Compound; Symmetry; System; Theory; Remark; Result; expt.
NaCrSe2; R-3m; -; r²SCAN+rVV10; -; net magnetization 0.75 μ_B/atom; saturation moment per atom 0.75 μB (single crystal, in a saturating field, 2 K, SQUID magnetometry)
Mg₂AsH; P4/mmm, No. 123; -; PBE; -; average DOS within approximately ±0.4 eV of the Fermi level 0.066 states/eV per atom; -
SnPbS2; P4/mmm; (110) surface, 8.8 Å film; LDA; -; VBM depth below vacuum 3.98 eV; -
TaSi; P6₃/mmc, No. 194; (0001) surface plane, 14.8 Å film; PBEsol; doubtful: it includes the strain energy of another functional's geometry; surface energy γ 1.41 J/m²; -
NbRuAl₂; I-4m2, No. 119; Zr_{Nb}, 12.5% Zr; r2SCAN; -; average DOS within approximately ±0.4 eV of the Fermi level 0.421 states/eV per atom; -
α-GeTe; -; Se_{Te}, 1 in 16; PBEsol; -; "cell parameter a 4.141 Å; cell parameter along the c axis 10.42 Å; mean dopant-site bond length (CN = 6) 2.901 Å; relative change in volume per atom -0.799 %"; -
PbFCl-type ZrOS; -; (101) surface plane, 9.3 Å film; r²SCAN+D3(BJ)-ATM; -; surface energy γ 1.64 J/m²; -
MgAl₂SiO₆; P-3m1, No. 164; Au_{Mg}, 1 in 4; PBE+D3(BJ); -; "cell parameter a 2.925 Å; cell parameter along the c axis 13.98 Å; mean dopant-site bond length (CN = 6) 2.216 Å; relative change in volume per atom 1.949 %"; -
Sn₂PbS₃; P-3m1, No. 164; (10-10) surface plane, 7.2 Å film; PBE; -; "average nearest-neighbor distance 2.672 Å; geometric slab thickness excluding atomic radii 6.178 Å; shortest interatomic distance d_min 2.630 Å"; -
CuAu-I Ga₀.₅Al₀.₅As; -; Cuᵢ (q = 0), 32-atom cell; PBEsol+D3(BJ); -; "theoretical width of the largest electronic gap close to E_F 0.426 eV; theoretical HOMO-LUMO energy gap ΔE_HL 0.000 eV"; -
CdI2-type HfSe₂; -; Cl_{Se}, 1 in 18; PBE+D3(BJ); -; "cell parameter a 3.700 Å; cell parameter along the c axis 6.146 Å; mean dopant-site bond length (CN = 3) 2.683 Å; relative change in volume per atom -0.900 %"; -
ordered Sn₀.₂₅Ge₀.₇₅; C2/m, No. 12; -; PET-OMat-S (machine-learned potential); -; formation energy from the elements 0.06 eV/atom; -
SnGeS₂Se₂; Pm, No. 6; 2D sheet, 2 layers; r²SCAN+D3(BJ); doubtful; VBM depth below vacuum 6.45 eV; -
InAl₂P₂As; Imm2, No. 44; (100) surface plane, 4.0 Å film; PBEsol; -; VBM depth below vacuum 5.69 eV; -
Zr4CN3; R-3m; O substituting for N (site 2 of 2), 8.33% O; PBEsol; doubtful: the k-mesh, or the interpolation on it, may be too coarse; average DOS within approximately ±0.4 eV of the Fermi level 0.289 states/eV per atom; -
NaBiTe₂; R3m, No. 160; (11-20) surface plane, 7.9 Å film; PET-OMAD-S (machine-learned potential); -; surface energy γ 0.16 J/m²; -